Simulation summary

crystal, space group, case, experimental value, functional, remark, result
NaCl-type samarium monotelluride, -, 4f states included as valence states, -, DFT-LDA, -, volume 30.8 Å³/atom
spinel zinc gallate, #227, structure from r2SCAN relaxation, -, B3LYP, -, calculated band gap 4.73 eV
α-Sr3(PO4)2, R-3m, -, "bulk modulus 89.5 GPa (powder, room-temperature synchrotron XRD in multianvil press to 20 GPa)", r2SCAN+D3, -, bulk modulus 101 GPa
monoclinic potassium ytterbium tungstate, -, -, -, PBE+D3, -, net magnetic moment 0.08 μB/atom
cubic Li2Pd3B, #212, -, a = 6.753 Å (filled β-Mn type), PBE0, -, lattice constant a 6.774 Å
orthorhombic YGa, #63, -, -, vdW-DF2, -, net magnetic moment 0.00 μB/atom
orthorhombic Cd4P2I3, #61, -, volume 28.83 Å³/atom (diffraction), DFT (PBE), -, volume 30.2 Å³/atom
titanium tin carbide MAX phase, #194, -, -, AM05, -, elastic constant C33 279 GPa; elastic constant C44 108 GPa; elastic constant C66 98.4 GPa
orthorhombic BaLa2In2S7, #55, structure from r2SCAN relaxation, -, G0W0 from r2SCAN, -, calculated band gap 2.64 eV
rhombohedral NaYbS2, #166, -, -, r2SCAN meta-GGA, -, cohesive energy 4.17 eV per atom
tetragonal Li2PbGeS4, #121, -, -, r2SCAN+D3, -, formation energy -0.97 eV/atom
aluminum (Al), -, -, "shear modulus 24.5 GPa (commercial purity, 99.0% Al), Young's modulus 70 GPa (fcc), Poisson's ratio 0.34, C11 108.2 GPa (fcc), C12 60.7 GPa (fcc, single crystal)", optB88-vdW, -, isotropic shear modulus 22.5 GPa; isotropic Young's modulus 60.9 GPa; isotropic Poisson's ratio 0.355; elastic constant C11 98.7 GPa; elastic constant C12 55.3 GPa; elastic constant C13 55.3 GPa
inverse spinel copper ferrite, #74, -, -, BLYP, -, lattice constant a 5.805 Å; lattice constant b 5.828 Å; lattice constant c 9.165 Å
hcp holmium, -, -, saturation moment per atom 10.34 μB (magnetization), BEEF-vdW, 4f moments left out, net magnetic moment 0.00 μB/atom
B2 YIr, #221, -, "formation enthalpy -132 kJ/mol, or -0.683 eV/atom (powder, direct synthesis calorimetry at 1473 K)", optB86b-vdW, -, formation energy -0.83 eV/atom
Be, P63/mmc, -, bulk modulus 120 GPa (298 K), revPBE, -, bulk modulus 119 GPa
B2 cesium chloride, -, -, "formation enthalpy -432.9 kJ/mol (B2, 298 K)", RPBE, -, formation energy -1.88 eV/atom
bismuthinite (bismuth sulfide), -, -, "a = 11.354, b = 3.991, c = 11.188 Å (diffraction, on the paper's own axes)", DFT (PBEsol), -, lattice constant a 11.179 Å; lattice constant b 3.965 Å; lattice constant c 10.945 Å
hexagonal NbCo3, #186, -, -, r2SCAN+rVV10, -, cohesive energy 5.47 eV per atom
orthorhombic SiS2, Ibam, -, "a = 5.564 Å (structure determination, on the paper's own axes)", vdW-DF2, -, lattice constant a 5.612 Å; lattice constant b 9.927 Å; lattice constant c 5.702 Å
cubic LaTi2Al20, #227, -, "a = 14.771 Å (298 K, diffraction)", MS2, -, lattice constant a 14.646 Å
manganese metasilicate clinopyroxene, -, -, -, vdW-DF3-opt2, -, elastic constant C33 234 GPa; elastic constant C44 52.1 GPa; elastic constant C66 40.1 GPa
Au2HfAl, Fm-3m, -, -, r2SCAN meta-GGA, -, formation energy -0.54 eV/atom
tetragonal ErAu2, #139, -, volume 19.94 Å³/atom (diffraction), vdW-DF2, -, volume 22.9 Å³/atom
cesium silver indium chloride double perovskite, #225, -, -, r2SCAN+D4, -, formation energy -1.72 eV/atom
cubic mercury chromium sulfide (HgCr2S4), #227, -, "optical gap 1.4 eV (spinel, 298 K)", B3LYP, -, calculated least direct gap 1.50 eV
NaCl-type ytterbium monosulfide, -, -, -, B3LYP, "of the electrons alone, at long wavelengths", refractive index 2.42; birefringence 0.000
B2 cobalt aluminide, -, -, -, B3LYP, -, volume 11.8 Å³/atom
red bronze KMo3O9, C2/m, on the r2SCAN+U structure, -, HISS, -, calculated least direct gap 1.36 eV
AuCu3-type TmIn3, -, -, a = 4.549 Å (diffraction), optB88-vdW, -, lattice constant a 4.610 Å
UB4, P4/mbm, -, formation enthalpy -245.7 kJ/mol (298 K), r2SCAN-L, -, formation energy -0.52 eV/atom
tetragonal zirconia, -, -, "ZrO2 (phase not stated): size of the birefringence 0.07; ZrO2 (tetragonal, P42/nmc): refractive index 2.05 (film, visible region, approximate)", DFT (PBEsol), "of the electrons alone, at long wavelengths", refractive index 2.36; birefringence 0.131